Simulation summary

PBEsol predicts that Ga3AlAs3N [Pm] has an atomic volume of 19.4 Å³ per atom. PBE predicts that ordered Mg0.5Zn0.5F2 [P-421m, tetragonal] has a unit cell dimension a of 4.747 Å, a c-axis length of 6.269 Å, a D_calc of 3.896 g/cm^3, a mean NN distance of 2.027 Å and a shortest interatomic distance of 2.022 Å. PBEsol+SOC predicts that LiAg3 (100) [I4/mmm, tetragonal] (film 6.0 angstroms in thickness) (remark: doubtful) has a D(E) averaged from about 0.2 eV below to about 0.2 eV above EF of 0.375 states/eV per atom. PBEsol gives Ge at the In position (Ge_In) in corundum-type indium(III) sulfide (1/12 substitution) (remark: doubtful: the moment doesn't fit the electron count, so bands are partly filled on this k-mesh) a net spin magnetic moment per cell of 0.875 μ_B and a highest spin magnetic moment among all atomic sites of 0.148 μ_B. PBEsol gives ordered PtSn0.5Si0.5 (100) [Pmn21, orthorhombic] (film 3.6 angstroms in thickness) a mean NN distance of 2.435 Å, an extent of the slab's atomic coordinates along the surface normal of 3.426 Å and a shortest interatomic distance of 2.341 Å. r2SCAN gives spinel cadmium chromite [Fd-3m, cubic] a highest spin magnetic moment among all atomic sites of 2.918 μ_B. PBE predicts that HfSiN2O [Cm, monoclinic] has an electron effective mass of 1.14 mₑ. PET-OMat-S (machine-learned potential) predicts that the neutral Rh vacancy (V_Rh) in Ti2Ru3RhAl2 [I-4m2, tetragonal] (32 atoms per supercell, pure elements as reference) has an E_form of 2.83 eV. LDA gives the neutral Mg vacancy (V_Mg) in Mg2PtSi [P63/mmc, hexagonal] (supercell size: 32 atoms) a mean outward NN displacement Δr around the defect of -0.167 Å and a maximum host-atom displacement of 0.559 Å. PBE predicts that the (001) surface of Ta2TiGe2Si4 [C222] (6.7 Å film) has a computed electronic band gap of 0.00 eV. PET-MAD-S 1.6 (machine-learned potential) gives hcp rhodium metal (11-20) [P63/mmc, hexagonal] (film 8.2 angstroms in thickness) a surface energy γ of 2.53 J m⁻². PBE gives MnFeNi [P3m1, trigonal] (remark: doubtful: it includes the strain energy of another functional's geometry) a formation enthalpy of 0.09 eV/atom. SevenNet-0 (machine-learned potential) gives PdNiSi (010) [Amm2, orthorhombic] (film 5.6 angstroms in thickness) a surface energy γ of 1.13 J m⁻². PBE gives zirconium diboride [Cmmm, orthorhombic] a computed electronic band gap of 0.00 eV. r2SCAN predicts that Ru5Si3 [Pbam, orthorhombic] has a D(E) averaged from about 0.4 eV below to about 0.4 eV above EF of 0.671 states/eV per atom. PBEsol predicts that chalcopyrite silver aluminium sulfide (110) (film 9.9 angstroms in thickness) has a surface energy γ of 0.52 J m⁻². PBEsol predicts that Zr at the Hf position (Zr_Hf) (3-fold site) in Hf8C5 [R-3m, rhombohedral] (1/16 substitution) (remark: doubtful: it includes the strain energy of another functional's geometry) has a ΔE_sub of 0.07 eV. PBE+D4 predicts that a neutral Te vacancy (site 4 of 6) in BiSb3Te6 [Cm] (30-atom cell, from the pure elements) has an E_form of 1.33 eV. r2SCAN gives FeTi2S4 (001) [C2/m, monoclinic] (film 5.0 angstroms in thickness) (remark: doubtful) a WF of 5.20 eV. SevenNet-l3i5 (machine-learned potential) gives Heusler TiFe2Sn an atomic volume of 13.8 Å³ per atom. Measurements on it find a volume of 13.96 Å³/atom (diffraction). PBEsol gives antiperovskite rubidium auride oxide [Pm-3m, cubic] an atomic volume of 32.7 Å³ per atom. In the lab, it shows a volume of 33.29 Å³/atom (diffraction). r2SCAN predicts that a neutral S vacancy (site 2 of 2) in Cd5S2SeTe2 [Cm] (30-atom cell, from the pure elements) has an E_form of 2.94 eV. rev-vdW-DF2 predicts that neutral Se on the Bi site (Se_Bi) in SnBiSbSe4 [R3m, rhombohedral] (supercell size: 28 atoms) has a mean outward NN displacement Δr around the defect of 0.002 Å and a maximum host-atom displacement of 0.363 Å. PBE predicts that the neutral Mo vacancy (V_Mo) in a sheet of ordered W0.5Mo0.5S2 (supercell size: 36 atoms) has an EA of 5.44 eV.